First-principles data

CuGeB6 in Cmce | DD-RSH-CAM with spin-orbit coupling | calculated excess of the least direct gap over the band gap by DD-RSH-CAM 0.23 eV
calcium dicarbide (CaC₂) in R3̄m, #166 | r2SCAN+rVV10 | bulk modulus 76 GPa; vs lab value: CaC2 (CaC2-I, tetragonal, I4/mmm): bulk modulus = 62 GPa (powder, in situ high-pressure XRD)
Cs₂TlBr₅ in Pnma, #62 | HSE06 | calculated band gap 2.06 eV
Ag₂FeS₃ in Cc, #9 | r²SCAN | bulk modulus 63 GPa
Ti4Cd2C3 in P-3m1 | r²SCAN | density 6.21 g/cm³ | energy above competing phases -4 meV/atom | cohesive energy 5.61 eV/atom | states at Fermi level 0.23 per eV per atom
Mo₂Te₃Se in P2₁/m, #11 | r2SCAN+rVV10 | volume 24.5 Å³/atom
Pd2Sc23Ga7O48 in P1 | HSE06 | calculated band gap with spin-orbit coupling 2.59 eV | energy above competing phases 31 meV/atom
BaMg2GaAlN4 in P2/m | PBEsol, at the ground state's structure | estimated depth of Ce³⁺'s 5d level below the conduction band 0.39 eV
SrGa₂Te₄ in P4/nbm, #125 | G0W0 from r2SCAN (with r2SCAN's spin-orbit coupling added) | calculated least direct gap by G0W0 with spin-orbit coupling 1.09 eV | calculated excess of the least direct gap over the band gap by G0W0 with spin-orbit coupling 0.00 eV
Sr₂FeTiO₆ in I4/m, #87 | r²SCAN | energy of formation -2.83 eV/atom
AlB2-type gadolinium diboride | r²SCAN | density 7.96 g/cm³ | energy above competing phases 64 meV/atom | cohesive energy 5.99 eV/atom | states at Fermi level 0.42 per eV per atom; vs lab value: density = 7.92 g/cm³ (hexagonal)
Cs12Ag6Bi5AuCl36 in C2/m | r²SCAN | hole mass in the heaviest direction 1.28 mₑ | holes' distance to the next band at their edge 0.57 eV | holes' least distance to the next band, among the states near their edge 0.39 eV | distance from the holes' edge to the other spin's 0.00 eV
Fe3Ir5 in Cmmm | r²SCAN | net moment 0.00 μB/atom
platinum (Pt) in P6₃/mmc, #194 | LDA | shear modulus 61 GPa | Young's modulus 172 GPa; vs lab value: Pt (Fm-3m): shear modulus = 64 GPa (approximate, sample dependent); Pt (fcc, Fm-3m): Young's modulus = 171 GPa (293 K, static)
Pd₅Pt₄Bi in I4/mmm, #139 | r²SCAN | density 15.89 g/cm³ | energy above competing phases 17 meV/atom | cohesive energy 4.65 eV/atom | states at Fermi level 0.96 per eV per atom
InAl₄N₅ in P2₁, #4, (0 0 1) surface plane | r²SCAN | surface energy 2.20 J/m2